Calculated properties

- LaCN (No. 12): GGA-PBEsol (remark: doubtful: the cell isn't fully relaxed) atomic volume 16.3 A^3/atom
- Cu3Au-type Pt3Mn: DFT-LDA average DOS within approximately ±0.2 eV of the Fermi level 0.902 states/eV per atom, mean carrier speed at the Fermi energy 3.768 10⁵ m/s, spin polarisation in the vicinity of the Fermi level 38.25 %, largest local spin magnetic moment μ_spin 3.447 μB [experimental value: ordered moment = 3.6 μB (Cu3Au type, for Mn, 77 K, atomically ordered)]
- TiZrBa2O6 (No. 99), under biaxial strain of -3% in the (110) plane, other dimensions fixed: GGA-PBEsol energy difference ΔE with respect to the unstrained lattice 30.05 meV/atom, mean biaxial stress (tension positive) -12.84 GPa
- w-BN, +1.5% strain applied along the [0001] axis: GGA-PBEsol minimum optical phonon frequency ω_min at the Γ point (imaginary modes negative) 466.7 cm⁻¹, average ε_∞ 4.659 [experimental value: unstrained BN (cubic, F-43m): electronic permittivity = 4.5 (300 K)]
- TiWCN (No. 164), +1.5% biaxial strain parallel to (0001): GGA-PBEsol a-axis lattice constant 2.956 Å, cell parameter along the c axis 10.90 Å, theoretical density 10.38 g cm⁻³, mean NN distance 2.163 Å, shortest center-to-vertex distance in the W coordination polyhedron 2.163 Å, maximum distance from W to its first-shell neighbors 2.229 Å
- ZnMgO2 (No. 115): GGA-PBEsol low-frequency dielectric constant 7.5
- CdZnW2O8 (P2): GGA-PBEsol atomic volume 11.7 A^3/atom
- RuCoAl2 (P4/mmm), -0.8% biaxial strain in the (001) plane: GGA-PBEsol minimum optical phonon frequency ω_min at the Γ point (imaginary modes negative) 186.3 cm⁻¹
- orthorhombic TiBaO3, under biaxial strain of -4.5% in the (010) plane, other dimensions fixed: GGA-PBE energy difference ΔE with respect to the unstrained lattice 62.03 meV/atom, mean biaxial stress (tension positive) -18.30 GPa
- LiF, +1% strain along [001], no Poisson relaxation: GGA-PBE (remark: without LO-TO splitting) ω_max(Γ) 280 cm⁻¹ [experimental value: unstrained LiF (Fm-3m): highest zone-centre phonon = 305.2 cm⁻¹]
- WLi4O4 (No. 139): MACE-MPA-0 (machine-learned potential) minimum optical phonon frequency ω_min at the Γ point (imaginary modes negative) -32.95 cm⁻¹
- SiCO4 (Cmmm): r2SCAN+rVV10 minimum optical phonon frequency ω_min at the Γ point (imaginary modes negative) -712.4 cm⁻¹